r²SCAN+rVV10 gives C$_2$GePb [P3m1] (external pressure of 4 GPa) a DOS near E$_F$ (about ±0.4 eV) of 0.110 states/eV per atom.
r2SCAN meta-GGA gives Co$_5$Ni$_5$Pd$_2$ [C2/m] a DOS near E$_F$ (about ±0.4 eV) of 0.872 states/eV per atom, a spin polarization around the Fermi energy of -69.20 % and a largest atomic spin magnetic moment of 2.029 Bohr magnetons.
r²SCAN+D3(BJ) predicts that HfTe$_4$Ti [P2/c] has a DOS near E$_F$ (about ±0.4 eV) of 0.395 states/eV per atom and an E − E(P2/m ordering) of -0.504 meV atom⁻¹.
HSE06 hybrid DFT gives Ga$_3$Ni$_2$Sc$_6$Sn [I4mm] a DOS near E$_F$ (about ±0.4 eV) of 0.445 states/eV per atom.
HSE06 hybrid DFT gives Au$_6$In$_5$ [C2/m] (-4.5% [100] uniaxial strain, lateral dimensions fixed) a DOS near E$_F$ (about ±0.4 eV) of 0.278 states/eV per atom, an E$_{strained}$ − E$_{unstrained}$ of 24.34 meV atom⁻¹ and a uniaxial tensile stress (negative in compression) of -8.735 GPa.
GGA-PBEsol gives NiReSn [P-43m] (external pressure of 15 GPa) a DOS near E$_F$ (about ±0.4 eV) of 0.905 states/eV per atom and a largest atomic spin magnetic moment of 0.001 Bohr magnetons.
r2SCAN meta-GGA gives B$_3$C$_5$U$_4$ [Pmm2] (+3.6% [100] uniaxial strain, lateral dimensions fixed) a DOS near E$_F$ (about ±0.4 eV) of 1.252 states/eV per atom, an E$_{strained}$ − E$_{unstrained}$ of 13.90 meV atom⁻¹ and a uniaxial tensile stress (negative in compression) of 9.987 GPa.
PBEsol+SOC predicts that Hf2NbVN4 [Cm] has a DOS near E$_F$ (about ±0.4 eV) of 0.279 states/eV per atom.
GGA-PBEsol gives MoO$_8$V$_2$ [C2/m] a DOS near E$_F$ (about ±0.4 eV) of 0.164 states/eV per atom.
r2SCAN meta-GGA predicts that ZrTiAs2Se2 [C2/c] has a DOS near E$_F$ (about ±0.4 eV) of 0.219 states/eV per atom and an E − E(Imm2 ordering) of 3.535 meV atom⁻¹.
BEEF-vdW predicts that AsLa$_2$Se [C2/c] has a DOS near E$_F$ (about ±0.4 eV) of 0.530 states/eV per atom and an E − E(Pmmn ordering) of -4.176 meV atom⁻¹.
r2SCAN meta-GGA predicts that Al$_4$Au$_3$Ga$_2$La$_3$ [Cm] (+3.6% [001]/[010] shear strain) has a DOS near E$_F$ (about ±0.4 eV) of 0.478 states/eV per atom, an E$_{strained}$ − E$_{unstrained}$ of 2.243 meV atom⁻¹ and a τ of 0.932 GPa.
WC gives Cd$_3$Zn$_8$ [C2/m] a DOS near E$_F$ (about ±0.4 eV) of 0.280 states/eV per atom.
rev-vdW-DF2 predicts that W2Re2S5Te3 [P3m1] (+1% biaxial strain in the (0001) plane) has a DOS near E$_F$ (about ±0.4 eV) of 0.377 states/eV per atom, an E$_{strained}$ − E$_{unstrained}$ of 2.517 meV atom⁻¹ and a mean in-plane normal stress in the tension-positive convention of 1.981 GPa.
r²SCAN+D3(BJ) predicts that Ca$_2$Cu$_6$P$_5$ [I4/mmm] (-2.4% (001) biaxial strain) has a DOS near E$_F$ (about ±0.4 eV) of 0.190 states/eV per atom.
r²SCAN+rVV10 gives C$_{10}$H$_8$Br$_2$F$_2$Sb$_2$Pd [P-1] a DOS near E$_F$ (about ±0.4 eV) of 0.153 states/eV per atom.
DFT-LDA predicts that Mo$_3$S$_8$Zr [Imm2] (+2% biaxial strain in (010), no Poisson relaxation) (remark: doubtful: the average over energy may be far from the value at the Fermi level itself, and can even change the other way) has a DOS near E$_F$ (about ±0.4 eV) of 0.328 states/eV per atom.
r²SCAN+rVV10 gives Sr3MnFeO7 [Cmcm] (remark: not the ground state) a DOS near E$_F$ (about ±0.4 eV) of 0.089 states/eV per atom, a spin polarization around the Fermi energy of 86.27 % and a largest atomic spin magnetic moment of 3.188 Bohr magnetons.
GGA-PBEsol predicts that GeMoTi [Pnma] (uniaxially strained by +1% along [010]) has a DOS near E$_F$ (about ±0.4 eV) of 0.547 states/eV per atom, an E$_{strained}$ − E$_{unstrained}$ of 0.716 meV atom⁻¹ and a uniaxial tensile stress (negative in compression) of 1.572 GPa.
HSE06 hybrid DFT gives Ta5WCo6 [Immm] (on the lattice of Ta5WMo6) a DOS near E$_F$ (about ±0.4 eV) of 0.372 states/eV per atom, a spin polarization around the Fermi energy of 39.76 % and a largest atomic spin magnetic moment of 2.019 Bohr magnetons.
OFR2 gives silver aluminum telluride (AgAlTe$_2$) [Amm2] a DOS near E$_F$ (about ±0.4 eV) of 0.186 states/eV per atom.
When unstrained Fe3LaO9Sr2 (P-3c1) is measured, the ordered moment is 2.53 μB (for Fe, 5 K, neutron powder diffraction). GGA-PBEsol gives Fe$_3$LaO$_9$Sr$_2$ [P-3m1] (+1% biaxial strain in (0001), no Poisson relaxation) a DOS near E$_F$ (about ±0.4 eV) of 0.330 states/eV per atom, a spin polarization around the Fermi energy of -49.25 %, a largest atomic spin magnetic moment of 2.732 Bohr magnetons, an E$_{strained}$ − E$_{unstrained}$ of 2.613 meV atom⁻¹ and a mean in-plane normal stress in the tension-positive convention of 4.114 GPa.
r2SCAN meta-GGA gives Ba2AgB2Se6 [C2/m] a DOS near E$_F$ (about ±0.4 eV) of 0.190 states/eV per atom.
r2SCAN meta-GGA predicts that MnRh2Cd4 [P4/mmm] (on the lattice of MnRh2Ga4) has a DOS near E$_F$ (about ±0.4 eV) of 0.438 states/eV per atom, a Hill shear modulus of 49.74 GPa, a polycrystalline Young's modulus (Hill) of 140.8 GPa, a C11 of 395.2 GPa, a C12 of 161.2 GPa and a C13 of 262.3 GPa.
r²SCAN+rVV10 predicts that C$_4$Ge$_3$Si$_5$Sn$_2$ [R3m] has a DOS near E$_F$ (about ±0.4 eV) of 0.170 states/eV per atom.
DFT-LDA predicts that Hf$_5$PbSe$_8$ [C2/m] (+2% (100) biaxial strain) has a DOS near E$_F$ (about ±0.4 eV) of 0.506 states/eV per atom.
r²SCAN+D3(BJ) gives Hf2Zr2S5Te3 [Pm] (-3.6% uniaxial strain along [001]) a DOS near E$_F$ (about ±0.4 eV) of 0.138 states/eV per atom, an E$_{strained}$ − E$_{unstrained}$ of 11.39 meV atom⁻¹ and a uniaxial tensile stress (negative in compression) of -3.863 GPa.
GGA-PBEsol predicts that AgCa$_8$CuPd$_6$ [Fmm2] (-1.5% (100) biaxial strain) has a DOS near E$_F$ (about ±0.4 eV) of 0.384 states/eV per atom, an E$_{strained}$ − E$_{unstrained}$ of 3.030 meV atom⁻¹ and a mean in-plane normal stress in the tension-positive convention of -1.273 GPa.
LAK predicts that Ni3GeSi2 [Pmm2] (+4.5% shear strain between [001] and [100]) has a DOS near E$_F$ (about ±0.4 eV) of 0.280 states/eV per atom.
r2SCAN meta-GGA predicts that SSbY [P4/nmm] has a DOS near E$_F$ (about ±0.4 eV) of 0.077 states/eV per atom and a highest Γ-point phonon frequency of the simulation cell of 284.5 1/cm.
GGA-PBEsol gives AsCrS$_2$ [C2/m] (remark: doubtful: it relaxed to a cell whose proportions differ from the given one's by over 8%) a DOS near E$_F$ (about ±0.4 eV) of 0.553 states/eV per atom, a highest Γ-point phonon frequency of the simulation cell of 351.6 1/cm and a largest atomic spin magnetic moment of 2.518 Bohr magnetons.
GGA-PBEsol gives Ta5V3N6 [C2/m] a DOS near E$_F$ (about ±0.4 eV) of 0.448 states/eV per atom, a Hill shear modulus of 166.1 GPa, a polycrystalline Young's modulus (Hill) of 423.6 GPa, a Poisson's ratio from the Hill-averaged bulk and shear moduli of 0.275, a polycrystalline P-wave velocity of 6.523 km/s and a polycrystalline shear wave velocity of 3.633 km/s.